Computed values

Calculations on intermetallic Ti3Mo4 (I4/mmm) (+1.6% isotropic strain within the (001) plane) with HSE06 yield an atomic volume of 16.1 A^3/atom.

With HSE06, we obtain for SrCaMg4O6 (C2/m) (+1% biaxial strain in the (001) plane) an atomic volume of 12.0 A^3/atom.

Calculations on LuLiO2 (P63/mmc) with BEEF-vdW yield an atomic volume of 14.7 A^3/atom.

Calculations on Ti2Rh2Co2ZnAl (P-4m2) with PBEsol yield an atomic volume of 12.8 A^3/atom.

Calculations on intermetallic ZrAu2 (Cmmm) with PET-OMat-S (machine-learned potential) yield an atomic volume of 18.7 A^3/atom.

With PBEsol, we obtain for CsCl-type InTe an atomic volume of 27.3 A^3/atom. Measurements on InTe (Fm-3m) find a volume of 29.22 Å³/atom (diffraction).

Calculations on intermetallic La3Ni4Ga2 (C2/m) (-1.6% isotropic strain within the (100) plane) with r²SCAN yield an atomic volume of 19.4 A^3/atom. As measured, unstrained La3Ni4Ga2 (C2/m) has a volume of 19.89 Å³/atom (diffraction).

Calculations on intermetallic Sc2HfIn (P4/mmm) with WC yield an atomic volume of 22.1 A^3/atom.

Calculations on stannite Cu2HgSiTe4 (at 2 GPa) with MACE-MPA-0 (machine-learned potential) yield an atomic volume of 28.0 A^3/atom.

Calculations on RbTe (P-62m) with r²SCAN yield an atomic volume of 48.5 A^3/atom.

With PBEsol, we obtain for intermetallic Ta3Cr2 (I4/mmm) an atomic volume of 15.0 A^3/atom.

Calculations on Ti2BiSb3 (Fmm2) (+0.5% biaxial strain in the (001) plane) with r²SCAN yield an atomic volume of 22.5 A^3/atom.

Calculations on intermetallic Nb2Fe2In (P4/mbm) with MACE-MPA-0 (machine-learned potential) yield an atomic volume of 15.5 A^3/atom.

Calculations on intermetallic BaIrPb (P4/nmm) (at 2 GPa) with r²SCAN yield an atomic volume of 28.2 A^3/atom.

With PBEsol, we obtain for the gallium indium nitride Ga2In3N5 (C2/m) an atomic volume of 11.3 A^3/atom.

With SevenNet-l3i5 (machine-learned potential), we obtain for intermetallic ReRu3Co2 (Amm2) an atomic volume of 13.3 A^3/atom.